SrLi2O2 (I41/amd) by DSH -> calculated E_gap 6.40 eV
M'-type lutetium tantalate by DFT (LDA) -> volume 11.4 Å^3/atom; vs experiment: volume = 11.92 Å³/atom (diffraction)
Hg2 In1 K1 Se4 (I222) by DFT (LDA) -> calculated E_gap 1.16 eV
Na2 Sb1 Se4 Y1 (P2/m) by MS2 -> calculated E_gap 1.30 eV
Cd4 S1 Se1 Te2 (R3m) by Stillinger-Weber (force field) -> G_Hill 25.09 GPa, Young's modulus E in the Hill approximation 64.14 GPa, C11 81.96 GPa, C12 31.10 GPa, C13 29.36 GPa, C33 90.28 GPa
Ni1 Si2 Y1 Zn1 (I-4m2) by DFT-r2SCAN (remark: without LO-TO splitting) -> maximum zone-center phonon frequency (no LO-TO splitting) 446 cm⁻¹
In2TlAl2Sb5 (Imm2) by r²SCAN+SOC -> ΔHf -0.18 eV atom⁻¹
cubic perovskite BaMoO3, +3.6% biaxial strain parallel to (001) by DFT-HSE06 -> volume 13.5 Å^3/atom
Ni2 Pt7 (P-31m) by DFT-r2SCAN -> volume 14.6 Å^3/atom
Fe2CoMn3 (P2/m) by PET-OMat-S (machine-learned potential) (remark: not the ground state) -> ΔHf 0.00 eV atom⁻¹
Ca1 Ga3 La2 (P4/mmm), +2.4% uniaxial deformation along [001] by DFT-r2SCAN -> volume 26.1 Å^3/atom
Sr2Lu2Cu2Se3S3 (Cm), -1.5% uniaxial strain along [010] by DFT-PBEsol (remark: without LO-TO splitting) -> maximum zone-center phonon frequency (no LO-TO splitting) 288 cm⁻¹
Bi1 Cs1 K2 (Fm-3m), keeping the CsK2Sb lattice by DFT-r2SCAN -> mean nearest-neighbour distance 3.744 Å, ⟨d⟩ from the Bi site to its 8 NNs 3.744 Å
tetragonal scheelite bismuth vanadate (I4_1/a) by HSEsol -> calculated smallest direct gap 3.385 eV
Ba2 O4 Pt1 (Cmmm) by DFT-HSE06 -> calculated smallest direct gap 2.202 eV
Ag1 Ge1 Se4 Tl1 (I-4) by PET-OMat-S (machine-learned potential) -> C44 17.61 GPa, ν (Hill average) 0.265, polycrystalline longitudinal sound velocity 2.777 km/s, shear sound speed (polycrystalline) 1.569 km/s, θD from the mean sound velocity 170.9 K
Al3 As6 Ga2 In1 (P3m1), biaxially strained by +4.5% in the (0001) plane, cell otherwise fixed by PET-OMAD-S+D3(BJ) (machine-learned potential) (remark: without LO-TO splitting) -> maximum zone-center phonon frequency (no LO-TO splitting) 347 cm⁻¹
Ti3SO5 (P31m) by rVV10 -> volume 14.2 Å^3/atom
Cs4 Cu1 O2 Rb1 Se1 (P4/mmm) by DFT-HSE06 (remark: doubtful) -> hole effective mass mh* harmonically averaged over directions 1.889 m_e
Mo2 Se5 Te3 W2 (P3m1) by rVV10 -> hole effective mass mh* harmonically averaged over directions 1.110 m_e
Ag2 As1 S3 (Imm2), -3% biaxial strain parallel to (100) by DFT-PBEsol (remark: doubtful: the average over energy may be far from the value at the Fermi level itself, and can even change the other way) -> density of states N(E) averaged over approximately EF ± 0.2 eV 0.566 states/eV per atom
As6 Hf4 Pb1 Si1 (I-42m) by DFT-PBEsol -> density of states N(E) averaged over approximately EF ± 0.4 eV 0.385 states/eV per atom, G_Hill 50.67 GPa, Young's modulus E in the Hill approximation 132.9 GPa, C11 255.5 GPa, C12 26.96 GPa, C13 66.16 GPa
Sc2In2YN5 (R3m) by mBJ -> hole effective mass mh* harmonically averaged over directions 0.490 m_e
Co1 Cu1 In2 (P4/mmm) by DFT-PBEsol (remark: not the ground state; without LO-TO splitting) -> maximum zone-center phonon frequency (no LO-TO splitting) 182 cm⁻¹
Au1 Ca2 Cu1 P2 (P-6m2) by DFT-r2SCAN -> calculated E_gap 0.00 eV
Cs1 In1 Nb1 Te4 Tl1 (I222) by PBE0 -> calculated smallest direct gap 2.493 eV
titanium orthosilicate (Pnc2) by DFT-r2SCAN -> electron band mass 2.38 m_e
silicon monosulfide (Cmc2_1) by r²SCAN+D3(BJ) -> frequency of the lowest Γ-point optical mode (negative values denote imaginary frequencies) 37.33 cm⁻¹
fcc silver, +0.8% uniaxial deformation along [111] by DFT-r2SCAN -> resistivity ρ at 300 K 1.8 uOhm cm; vs experiment: unstrained Ag (fcc, Fm-3m): resistivity = 1.6 μΩ cm (293 K)
Hf2ZrPt3Ni3Zn3 (Imm2) by DFT-r2SCAN -> crystal density 12.85 g/cm^3, mean nearest-neighbour distance 2.688 Å, unit-cell parameter a 4.399 Å, lattice constant b 13.21 Å, unit-cell edge length c 6.254 Å, mean interatomic distance between hafnium and its 8 nearest neighbouring atoms 2.691 Å
In2Se (P-3m1), -1.5% biaxial strain in the (11-20) plane by r²SCAN+rVV10 -> density of states N(E) averaged over approximately EF ± 0.2 eV 0.293 states/eV per atom, average electron speed at the Fermi level 8.513 10⁵ m/s
Mo1 S4 Sn1 (Pm) by rVV10 -> density of states N(E) averaged over approximately EF ± 0.2 eV 0.409 states/eV per atom, G_Hill 16.52 GPa, Young's modulus E in the Hill approximation 43.02 GPa, ν (Hill average) 0.302